Au₂MgO₄ (C2/c, monoclinic)
functional: HSE
calculated Eg^dir: 2.80 eV
calculated electronic band gap Eg with SOC included: 2.71 eV

Cu₄Sn₄Zr₃ (I4̄2m, tetragonal)
functional: r²SCAN
magnetic moment per atom: 0.0 μB per atom

KLiSr2(O2)F4 (Cmc21)
functional: r2SCAN+rVV10
magnetic moment per atom: 0.0 μB per atom

Al₂Bi₂CaMn₄O₁₆Pb (Pm, monoclinic)
functional: r2SCAN+U+rVV10
maximum on-site magnetic moment: 2.59 Bohr magnetons
μ0M: 0.00 T
ferromagnetic stabilization energy relative to the lowest competing magnetic order: -2 meV per magnetic atom

Al₃Ca (P6₃/mmc, hexagonal), (0001) surface
functional: r²SCAN
vacuum work function: 2.8 eV

N₆Zr₅ (P6₃/mmc, hexagonal), (112̄2) surface
functional: r²SCAN
vacuum work function: 2.6 eV

BiClMoO₄ (Pca2₁, orthorhombic)
functional: r2SCAN+D4
formation energy: -1.7 eV/atom

MnMoO4 (C2/m)
functional: r2SCAN+U
ρ_calc: 4.44 g/cm^3
decomposition energy ΔEd (compound minus competing phases): 28 meV atom⁻¹
expt.: density 4.05 g/cm³ (α, 297 K, pycnometry)

HfSi₆Ti₂ (Cmcm, orthorhombic), (131) surface
functional: r²SCAN
surface energy σ: 1.7 J/m^2

Ge₂SbTeZr₂ (P4/nmm, tetragonal)
functional: r²SCAN
K0: 53 GPa

BiKSe₂ (C2/c, monoclinic)
functional: r2SCAN+rVV10
atomic volume: 30 Å³/atom
expt.: BiKSe2 (R-3m): volume 30.22 Å³/atom (298 K, diffraction)

Al₄O₁₆V₇ (R3̄m, rhombohedral)
functional: r²SCAN
atomic volume: 10 Å³/atom

BaOsSc₂ (P4/nmm, tetragonal)
functional: a learned potential, on a structure that the potential relaxed and DFT didn't
MLIP-relaxed volume (no DFT relaxation): 32.70 Å³/atom
formation energy from a machine-learning potential on its own relaxed structure without DFT relaxation: -0.133 eV/atom
MLP-predicted formation energy with respect to competing phases for a structure relaxed by the MLP only, without DFT: 152 meV atom⁻¹

Ba₃LaLiN₆Si₂ (Cc, monoclinic)
functional: r2SCANh
atomic volume: 18 Å³/atom

magnesium bismuthate (Bi₂MgO₆) (P4₂/mnm, tetragonal), (110) surface
functional: band alignment in G0W0 (on r2SCAN's bands)
remark: about 1.5 eV less on a face of like energy; a learned potential puts a cut that couldn't be used 0.08 J/m² lower
E_vac − E_VBM (G0W0, lowest-energy surface): 8.87 eV
E_vac − E_CBM (G_0W_0): 7.71 eV

LiV3O4 (Pm-3m)
functional: r²SCAN
formation energy: -2.4 eV/atom

Mg4CdO5 (I4/m), (001) surface
functional: the study of adsorption in HSE06 (starting from r2SCAN's structures)
ΔE_H* (HSE06): 0.75 eV

Be₂F₆Mg (I4/mmm, tetragonal)
functional: HSE
atomic volume: 22 Å³/atom

Ca₃Ni₂O₆ (R3̄c, rhombohedral)
functional: r2SCAN+U+rVV10
remark: the magnetic order is undecided
magnetic moment per atom: 0.2 μB per atom

zinc-blende magnesium sulfide
functional: r2SCANh
atomic volume: 23 Å³/atom
expt.: MgS (Fm-3m): volume 17.61 Å³/atom (diffraction)

IrO₅₆P₇Pb₂₁V₆ (R3, rhombohedral)
functional: r2SCAN+rVV10
formation energy: -2.0 eV/atom

Ge₇S₃₂Si₈Ti (P4̄, tetragonal)
functional: an optimally tuned hybrid (PBE-based)
SR exact-exchange weight from optimal tuning: 28.5 %
spatial spread of the Wannier orbital on which the hybrid functional is tuned: 2.12 Å²

CsKLa2Mg8Al8N16 (I4/m), no spin
functional: r²SCAN
K0: 128 GPa

O₄PbSi (I4₁/amd, tetragonal), (100) surface
functional: r²SCAN
ionisation energy: 8.0 eV